| Formula | Space group | Case | Theory | Result | measured |
|---|---|---|---|---|---|
| Pb2CoTeO6 | P21/c | - | PBE+U | largest spin moment on one atom 2.720 μB | ordered moment 2.43 μB (monoclinic ordered double perovskite, for Co, 5 K, neutron powder diffraction) |
| Ga2AlAs3 | P3m1, no. 156 | - | GGA-PBEsol | lowest optical phonon at the zone centre (negative if imaginary) 54.83 cm⁻¹ | - |
| SnSi2C3 | I-4m2, no. 119 | - | SCAN | mean electron effective mass 0.29 m_e | - |
| Ni3SSe2 | P3m1, no. 156 | - | r²SCAN | calculated band gap 0.00 eV | - |
| AlTaO4 | I41md | - | HSE06@PBE | calculated smallest direct gap 4.573 eV | - |
| Ge2Ga2S5 | P-3m1, no. 164 | - | r²SCAN | density of states within about 0.2 eV of the Fermi level 0.081 states/eV per atom | - |
| NaCl-type LuBi | - | - | GGA-PBEsol | density of states within about 0.2 eV of the Fermi level 0.153 states/eV per atom; mean Fermi velocity 7.529 10⁵ m/s | - |
| SnMoS4 | - | sheet, in-plane strain: -1%, biaxial | GGA-PBE | mean distance to the nearest neighbour 2.455 Å; height between the outermost atoms 3.146 Å; shortest distance from Mo to its first shell of neighbours 2.410 Å; longest distance from Mo to its first shell of neighbours 2.433 Å | - |
| MgScGaO4 | R3m, no. 160 | +1% [0001] uniaxial strain, lateral dimensions fixed | GGA-PBEsol | energy relative to the unstrained cell 0.680 meV/atom; uniaxial stress, positive in tension 2.349 GPa | - |
| In3GaSe4 | P3m1, no. 156 | ε_biax = -3% in the (0001) plane, all other strains zero | PBE+D3(BJ) | energy relative to the unstrained cell 15.35 meV/atom; mean in-plane stress, positive in tension -3.050 GPa | - |
| Sr2FeTaO6 | P4/mmm, no. 123 | ε_[100] = +0.8%, uniaxial | GGA-PBEsol | density of states within about 0.2 eV of the Fermi level 0.275 states/eV per atom; spin polarisation near the Fermi level -42.83 %; largest spin moment on one atom 3.030 μB | - |
| cubic double perovskite Sr2CaWO6 | - | P = 6 GPa | PET-MAD-S 1.6+D3(BJ) (machine-learned potential) | volume 13.4 Å³/atom | Sr2CaWO6 (P21/c) at ambient pressure: volume 13.84 Å³/atom (293 K, diffraction) |